With GAM, we obtain for CdHg4STe4 [Imm2] (remark: doubtful: it includes the strain energy of another functional's geometry) a ΔE_f of -0.07 eV atom⁻¹. Calculations on Cu_Fe (site 1 of 2) in Fe3Pd5 [P4/mmm, no. 123] (with 8.33% copper) with DFT (PBEsol) yield a DOS near E_F (about ±0.4 eV) of 0.786 states/eV per atom, a spin polarization near E_F of -48.06 %, a total spin magnetic moment of the cell of 39.09 μB and a maximum local spin moment of 3.148 μB. Calculations on v_Ga⁰ (site 4 of 4) in In2Ga4P5Sb [Cm, no. 8] (simulation box of 36 atoms) with DFT (PBEsol) (remark: doubtful) yield a total spin magnetic moment of the cell of 0.290 μB and a maximum local spin moment of 0.026 μB. Calculations on v_Ga⁰ (site 2 of 3) in InGa3AsSb3 [Pmm2, no. 25] (32-atom supercell, referenced to the pure elements) with DFT (r2SCAN) yield an E_form of 2.32 eV. Calculations on a sheet of Pd5SnSe2 [I4/mmm, no. 139] (1 layer thick) with HSE06+D3(BJ) yield a work function of 5.11 eV. With DFT (r2SCAN), we obtain for Zn substituting for Nb in CrB-type NbB [Cmcm] (1 in 14) a DOS near E_F (about ±0.4 eV) of 0.258 states/eV per atom. Calculations on MgBrAt [C2/m, no. 12] with HSEsol yield a calculated energy gap of 3.43 eV. Calculations on Zn_In⁰ (site 1 of 2) in ZnIn2SnO6 [R3, no. 146] (40-atom supercell, referenced to the pure elements) with mBEEF (remark: doubtful: it includes the strain energy of another functional's geometry) yield an E_form of 2.55 eV. Calculations on v_Ge⁰ (site 1 of 2) in Si2GeSn [R3m, no. 160] (32-atom supercell, referenced to the pure elements) with DFT (PBEsol) yield an E_form of 1.54 eV. With PBEsol+DMFT, we obtain for v_Fe⁰ (site 2 of 2) in Fe2Pt [Pnma, no. 62] (simulation box of 24 atoms) a max. long-lived d moment (PM state) of 2.448 μB and a largest instantaneous d-shell magnetic moment of 2.737 μB. Calculations on a sheet of Ta3Mo3S5NSe6 (middle one of the dopant pairs) with DFT (PBEsol) (remark: doubtful: the reference from which the result counts may be unsound) yield a pair interaction energy E_int (negative values indicate attraction) of -0.371 eV. Calculations on a neutral Tl interstitial in Tl3CoCl5 [I4/mcm] (36-atom cell, from the pure elements) with DFT (PBEsol) (remark: doubtful: it relaxed to a cell whose proportions differ from the given one's by over 8%) yield an E_form of 0.55 eV. With r²SCAN+D3(BJ)-ATM, we obtain for Ti6N5 [C2/m, no. 12] a DOS near E_F (about ±0.4 eV) of 0.405 states/eV per atom. With DFT (PBEsol), we obtain for Sc_Ti (site 1 of 2) in Ti2TaNbC4 [P4mm, no. 99] (1-in-8 replacement) a DOS near E_F (about ±0.4 eV) of 0.273 states/eV per atom. Calculations on Sr4As3PF4 [Cm] with MS1 yield a DOS near E_F (about ±0.4 eV) of 0.158 states/eV per atom. Calculations on Hf2SSe3 [P21/m, no. 11] with r²SCAN+D3(BJ) yield a directional harmonic mean hole mass ⟨1/m_h*⟩⁻¹ of 0.288 m0. With SevenNet-0 (machine-learned potential), we obtain for the (11-20) surface of Rh2Co5Ni [R3m] (3.8 Å film) a surface formation energy of 2.42 J/m^2. With DFT (r2SCAN), we obtain for v_Pt⁰ (4-fold site) in LaPt6Ge3Si [P-6m2, no. 187] (simulation box of 33 atoms) a mean radial displacement of the defect's first coordination shell (positive outward) of -0.149 Å and a largest atomic shift in the host crystal of 0.245 Å. Calculations on the (0001) surface of Mn3N2 [R-3c] (6.8 Å film) with DFT (LDA) (remark: doubtful: it includes the strain energy of another functional's geometry) yield a surface formation energy of 1.15 J/m^2. Calculations on L12 AuAg3 [Pm-3m, no. 221] with r²SCAN+SOC yield a DOS near E_F (about ±0.4 eV) of 0.262 states/eV per atom. With hybrid DFT (HSE06), we obtain for D019 trinickel aluminide a DOS near E_F (about ±0.4 eV) of 0.367 states/eV per atom, a spin polarization near E_F of -26.27 % and a maximum local spin moment of 0.543 μB. In experiments on Ni3Al (cubic Cu3Au type (L1_2), Pm-3m), the ordered moment is 0.075 μB (for Ni, magnetisation). Calculations on Ag2TeI4 [I4/m, no. 87] with PET-MAD-S 1.6 (machine-learned potential) yield a cell volume per atom of 37.2 Å^3/atom. With DFT (r2SCAN), we obtain for Pt2Ni3Cu2Al7 [Amm2, no. 38] (remark: doubtful: it includes the strain energy of another functional's geometry) a ΔE_f of -0.66 eV atom⁻¹. With DFT (PBEsol), we obtain for a (1 1 1)-oriented Ti6Al2C surface [Fm-3m, no. 225] (d_slab = 14.1 Å) a magnetization M of 0.03 μB/atom. Calculations on As_Ge in Mg2YCu2Ge2 [R-3m, no. 166] (1-in-14 replacement) with DFT (r2SCAN) yield an a of 4.211 Å, a lattice constant c of 24.34 Å, a mean distance between the dopant and its 3 nearest neighbours of 2.447 Å and a ΔV/V (per-atom volumes) of -0.212 %. Calculations on a neutral Rh vacancy (site 3 of 3) in Sr2Rh4PdSb3 [P-4m2] (30-atom cell, from the pure elements) with DFT (r2SCAN) yield an E_form of 0.03 eV. Calculations on a sheet of SiP (silicon phosphide) [R3m, no. 160] (N = 2 layers) with rVV10 yield a CBM effective mass of 0.26 m0. Calculations on USbAs [P4/nmm] with DFT (r2SCAN) (remark: doubtful: the cells may be in different spin or electronic states, so their differences needn't come from the stated change) yield a DOS near E_F (about ±0.4 eV) of 1.400 states/eV per atom, a spin polarization near E_F of 73.49 % and a maximum local spin moment of 1.802 μB. Calculations on BaSr2Lu4O9 [R3] with DFT (PBEsol) yield a CBM effective mass of 0.39 m0. Calculations on BaCu2Si [P63/mmc, no. 194] with optB88-vdW yield a calculated energy gap of 0.00 eV. Calculations on a (11-20)-oriented Ti4Ru surface [R-3m, no. 166] (d_slab = 6.6 Å) with vdW-DF (remark: doubtful: it includes the strain energy of another functional's geometry) yield a surface formation energy of 2.06 J/m^2. Calculations on a (11-20)-oriented LaHfAs2 surface [R-3m, no. 166] (d_slab = 10.0 Å) with sX-LDA yield a calculated energy gap of 0.00 eV.